Task: estimate the hybrid DFT (HSE06) result for Sr2HfO4 [Pbam].
Answer: calculated bandgap 5.00 eV

Q: What does DFT (r2SCAN) give for antiperovskite Sc₃PbB?
A: The theoretical density is 5.75 g/cm³, the energy above the lowest-energy combination of other phases is -39 meV atom⁻¹, the atomisation energy per atom is 4.85 eV per atom and the density of states at the Fermi level is 0.22 per eV per atom.

Q: What does G0W0 with the Wannier-Mott model (from r2SCAN) give for 2H-zinc sulphide (remark: with the Wannier-Mott model standing in for that equation)?
A: The calculated G0W0+BSE optical gap is 3.68 eV.
Measurements on it find a band gap of 3.91 eV (2H, 2 K, gap at Gamma).

Q: What does DFT (r2SCAN) give for Fe₂GeN₃ [Imm2]?
A: The calculated bandgap is 0.00 eV.

Q: What does hybrid DFT (HSE06) give for AsP [Cmc21]?
A: The calculated bandgap is 0.39 eV.
Experiment gives P0.5As0.5 (alloy, Cmce) a band gap of 0.26 eV (absorption edge from polarised infrared reflection).

Q: What does r2SCAN+U give for CrTaSiO₆ [P4₂nm]?
A: The calculated bandgap is 2.68 eV.

Task: estimate the DFT (r2SCAN) result for Ca₄P₂O [I4/mmm].
Answer: volume 21.6 Å³ per atom

Task: estimate the hybrid DFT (HSE06) result for CsKSn₂Bi₂ [P3m1].
Answer: calculated bandgap 0.21 eV

Task: estimate the DFT (r2SCAN) result for lithium orthoniobate [P6₃mc].
Answer: volume 11.1 Å³ per atom
When Li3NbO4 (C2/m) is measured, the volume is 9.48 Å³/atom (300 K, diffraction).

Task: estimate the r2SCAN+U result for Ba₂NiRhO₆ [Fm3̄m].
Answer: calculated min. direct gap 0.37 eV

Q: What does r2SCAN+rVV10 give for TlSbF4 [Cmc21]?
A: The formation energy from the elements is -2.30 eV per atom.

Q: What does r2SCAN+rVV10 give for AgHgI₃ [Cc] (NM calculation)?
A: The calculated min. direct gap is 1.51 eV.

Task: estimate the r2SCAN+rVV10 result for europium(II) carbonate [R32].
Answer: theoretical density 5.00 g/cm³, energy above the lowest-energy combination of other phases 72 meV atom⁻¹ and atomisation energy per atom 6.10 eV per atom

Task: estimate the DFT (r2SCAN) result for Mn2V3O8 [R-3].
Answer: total magnetic moment per atom 1.00 Bohr magnetons per atom

Q: What does r2SCAN+U+rVV10 give for MnScO₃ [R3m] (remark: the magnetic order is undecided)?
A: The largest atomic magnetic moment is 3.19 μB and the net magnetization is 0.00 T.
When MnScO3 (hexagonal, P63cm) is measured, the ordered moment is 4 μB (for Mn, 4.2 K, approximate).

Q: What does r2SCAN+rVV10 give for α-manganese dioxide?
A: The theoretical density is 4.36 g/cm³, the energy above the lowest-energy combination of other phases is 35 meV atom⁻¹ and the atomisation energy per atom is 5.09 eV per atom.
In the lab, it shows a density of 4230 kg/m³ (cryptomelane, α). In the lab, MnO2 (phase not stated) shows a cohesive energy of 1299.1 kJ/mol (298.15 K, atomisation enthalpy at 298 K).

Task: estimate the DFT (r2SCAN) result for TbNiAl₂ [Cmcm].
Answer: theoretical density 6.34 g/cm³, energy above the lowest-energy combination of other phases -33 meV atom⁻¹ and density of states at the Fermi level 0.40 per eV per atom

Task: estimate the DFT-PBE result for La₃RhTe₄ [R3m].
Answer: calculated min. direct gap 0.97 eV

Task: estimate the the RPA on formation and cohesion (on PBEsol's orbitals) result for BaTl₂ [P6₃/mmc].
Answer: formation energy E_f at the RPA level -0.44 eV per atom and atomisation energy per atom within the random phase approximation (RPA) 2.46 eV per atom

Task: estimate the DFT (r2SCAN) result for Mn₂ZnGa [P4/mmm].
Answer: theoretical density 7.24 g/cm³ and density of states at the Fermi level 0.46 per eV per atom

Task: estimate the r2SCAN+rVV10 result for Cs₃Al₄Rh₂F₂₁ [C222₁].
Answer: total magnetic moment per atom 0.00 Bohr magnetons per atom

Task: estimate the r2SCAN+D4 result for tungsten diselenide [R3m].
Answer: formation energy from the elements -0.60 eV per atom
Experiment gives WSe2 (P63/mmc) a formation enthalpy of -185.5 kJ/mol, or -0.6409 eV/atom (powder, 298.15 K, fluorine combustion calorimetry).

Task: estimate the r2SCAN+D4 result for (H3PO)(PI3) [P1].
Answer: total magnetic moment per atom 0.00 Bohr magnetons per atom

Q: What does DFT (r2SCAN) give for SrRh₄SnAs₂ [P4/mmm] (NM calculation)?
A: The formation energy from the elements is -0.70 eV per atom.